According to rVV10, VSn3S7Se [P3m1] ((0001) plane strained biaxially by -3%) has a mean density of states in a window of roughly ±0.4 eV centred on E_F of 0.279 states/eV per atom, a spin polarization P close to the Fermi level of 69.10 %, a highest spin moment of any atom of 1.093 μ_B, a strain energy per atom of 15.86 meV/atom and a mean in-plane stress (negative in compression) of -4.072 GPa.
At the PBEsol level, AsOF [P41212] shows a volume of 14.4 Å³/atom.
According to rev-vdW-DF2, C10H8Br2F2N2Pd [P-1] (at 1 GPa) (remark: doubtful) has a hole conductivity effective mass (directional harmonic mean) of 2.571 mₑ.
At the PBEsol level, Ba2Ru3O8 [C2/m] ((001) plane strained biaxially by -3.6%) shows a volume of 14.1 Å³/atom.
According to PBEsol, Ag3AuHg2O8 [P-1] has an average electron effective mass of 1.22 mₑ.
At the PBEsol level, YLuN2 [P-3m1] (at 16 GPa) shows a power reflection coefficient at 589 nm of 29.31 %, a n(589 nm) of 2.799, a n(193 nm) of 2.432 and an extinction coefficient κ (λ = 193 nm) of 1.082.
At the PBEsol level, MoW6 [C2/m] shows a calculated band gap of 0.00 eV.
At the MACE-MPA-0 (machine-learned potential) level, Ni5PdGe3 [Amm2] (remark: doubtful: it relaxed to a cell whose proportions differ from the given one's by over 8%) shows an enthalpy of formation of -0.32 eV atom⁻¹.
At the PBEsol+D3(BJ) level, Ge2N2O [Imm2] ((100) plane strained biaxially by +1%) shows a calculated band gap of 2.63 eV.
At the LAK level, Tl2NbO3F [I4mm] (-1.5% uniaxial strain parallel to [100]) shows a volume of 17.5 Å³/atom.
According to PBEsol, Hg2InAlCl4 [Cm] (remark: without LO-TO splitting) has a highest Γ-point phonon frequency of 489 cm-1.
According to PBEsol, CoRh2S4 [Fd-3m] has a mean density of states in a window of roughly ±0.4 eV centred on E_F of 0.572 states/eV per atom.
According to SG4, Pb4Sn3S6Se [Cm] has an enthalpy of formation of -0.47 eV atom⁻¹.
At the r²SCAN level, Ba4Hf3O10 [I4/mmm] (-3% uniaxial strain along [001]) (remark: doubtful) shows a hole conductivity effective mass (directional harmonic mean) of 1.508 mₑ.
According to r²SCAN, Zn4InAlO7 [P63/mmc] (-1.6% uniaxial strain parallel to [1-100]) has a strain energy per atom of 1.380 meV/atom and a longitudinal stress in uniaxial tension (+) or compression (−) of -2.390 GPa.
According to MACE-MPA-0 (machine-learned potential), HfTiV2Si4 [Pmmm] has a modulus of rigidity (Hill average) of 48.54 GPa, an aggregate Young's modulus Y (VRH) of 130.9 GPa, a Poisson's ratio from the Hill-averaged bulk and shear moduli of 0.349, a v_L (polycrystal) of 5.722 km/s, an aggregate shear-wave velocity V_S of 2.758 km/s and an elastic-constant Debye temperature T_D of 380.0 K.
At the LAK level, ScAuHg [P4/mmm] shows an enthalpy of formation of -0.33 eV atom⁻¹.
According to LDA, TaV3B4 [Cm] (Cm site ordering) has a mean density of states in a window of roughly ±0.4 eV centred on E_F of 0.322 states/eV per atom.
At the HSE06 level, MnNb2S4Se2 [P3m1] (spins alternating (10-10) planes) (remark: doubtful) shows a magnetization M of 0.00 μB per atom.
At the PBEsol+D3 level, Li2GeF6 [R3] shows a volume of 10.7 Å³/atom. Experimentally, Li2GeF6 (P321) has a volume of 10.48 Å³/atom (diffraction).
According to SevenNet-l3i5 (machine-learned potential), Ru4Ni5 [I4/mmm] has a modulus of rigidity (Hill average) of 69.90 GPa, an aggregate Young's modulus Y (VRH) of 188.2 GPa, a second-order elastic constant C11 of 347.1 GPa, a second-order elastic constant C12 of 93.86 GPa, a second-order elastic constant C13 of 174.4 GPa and a second-order elastic constant C33 of 257.1 GPa.
At the r2SCAN+D3(BJ) level, Hf2Sn3Te10 [P-3m1] ((0001) plane strained biaxially by +1%) shows a volume of 32.3 Å³/atom.
According to GFN1-xTB (tight binding), InAl5P6 [C222] ((001) biaxial strain, ε_∥ = -2.25%, ε_⊥ = 0) has a strain energy per atom of 11.50 meV/atom and a mean in-plane stress (negative in compression) of -3.859 GPa.
According to PET-OMat-S (machine-learned potential), Hf3VN [Pm-3m] has a volume of 17.0 Å³/atom.